At the r²SCAN+rVV10 level, Ni5GeTe2 (I4/mmm) shows a volume of 15.9 Å³/atom.
At the r²SCAN level, Y3BPI (P3m1, No. 156) shows a volume of 24.5 Å³/atom.
According to HSE06+D3, PbW2O7 (Cmc2_1, No. 36) has a volume of 12.5 Å³/atom.
According to r²SCAN, La2Sb (I4/mmm, No. 139) has a volume of 33.0 Å³/atom. Experimentally, La2Sb (I4/mmm) has a volume of 32.32 Å³/atom (diffraction).
According to r²SCAN+rVV10, CsTlF2 (P2_1/m, No. 11) has a volume of 23.8 Å³/atom.
According to r²SCAN, Sr2PbO4-type dicadmium stannate has a volume of 12.7 Å³/atom. Experimentally, it has a volume of 12.51 Å³/atom (diffraction).
According to r²SCAN, Zr3Nb2Al3 (P6_3/mcm, No. 193) has a volume of 19.3 Å³/atom.
At the r²SCAN level, NiCu2Zn3 (P4/mmm, No. 123) shows a volume of 12.2 Å³/atom.